Computed values

half-Heusler yttrium palladium bismuthide | DFT-r2SCAN | highest vibration at Γ, without the longitudinal shift: 158 cm⁻¹
K2BrClF2 (space group Cm) | r²SCAN+rVV10 | highest vibration at Γ, without the longitudinal shift: 345 cm⁻¹ | strongest Raman line between 120 and 400 cm⁻¹: 345 cm⁻¹ | scattering efficiency of the strongest Raman line between 120 and 400 cm⁻¹: 554.9 10⁻⁹ per cm and steradian | scattering efficiency of all the Raman lines between 120 and 400 cm⁻¹, longitudinal ones aside: 1170.9 10⁻⁹ per cm and steradian | share of the strongest Raman line between 120 and 400 cm⁻¹ in the spectrum's area: 37 %
fergusonite lanthanum niobate | DFT-r2SCAN | highest vibration at Γ, without the longitudinal shift: 803 cm⁻¹ | strongest Raman line between 120 and 400 cm⁻¹: 321 cm⁻¹ | scattering efficiency of the strongest Raman line between 120 and 400 cm⁻¹: 258.6 10⁻⁹ per cm and steradian | scattering efficiency of all the Raman lines between 120 and 400 cm⁻¹, longitudinal ones aside: 704.2 10⁻⁹ per cm and steradian | share of the strongest Raman line between 120 and 400 cm⁻¹ in the spectrum's area: 19 % [measured: highest zone-centre phonon = 803.4 cm⁻¹ (monoclinic fergusonite, powder, 300 K, Raman spectroscopy)]
SrRu2P2 (space group I4/mmm) | DFT-r2SCAN | highest vibration at Γ, without the longitudinal shift: 386 cm⁻¹ | lowest optical vibration: 93 cm⁻¹ | frequency of Sr in step with its own copies: 93 cm⁻¹
Sr2(BN2)(N3) (space group R-3m) | DFT-r2SCAN | highest vibration at Γ, without the longitudinal shift: 2181 cm⁻¹ | strongest Raman line between 120 and 400 cm⁻¹: 154 cm⁻¹ | scattering efficiency of the strongest Raman line between 120 and 400 cm⁻¹: 373.0 10⁻⁹ per cm and steradian | scattering efficiency of all the Raman lines between 120 and 400 cm⁻¹, longitudinal ones aside: 545.5 10⁻⁹ per cm and steradian | share of the strongest Raman line between 120 and 400 cm⁻¹ in the spectrum's area: 26 %
LaAu3In3Sn (space group Pmm2) | DFT-r2SCAN | highest vibration at Γ, without the longitudinal shift: 158 cm⁻¹ | lowest optical vibration: 27 cm⁻¹ | frequency of La in step with its own copies: 61 cm⁻¹
KSbCl6 (space group C2/c) | r²SCAN+rVV10 | highest vibration at Γ, without the longitudinal shift: 356 cm⁻¹ | strongest Raman line between 120 and 400 cm⁻¹: 323 cm⁻¹ | scattering efficiency of the strongest Raman line between 120 and 400 cm⁻¹: 1461.3 10⁻⁹ per cm and steradian | scattering efficiency of all the Raman lines between 120 and 400 cm⁻¹, longitudinal ones aside: 2082.2 10⁻⁹ per cm and steradian | share of the strongest Raman line between 120 and 400 cm⁻¹ in the spectrum's area: 64 %
BaPd2As4 (space group I4/mmm) | DFT-r2SCAN | highest vibration at Γ, without the longitudinal shift: 261 cm⁻¹ | lowest optical vibration: 44 cm⁻¹ | frequency of Ba in step with its own copies: 61 cm⁻¹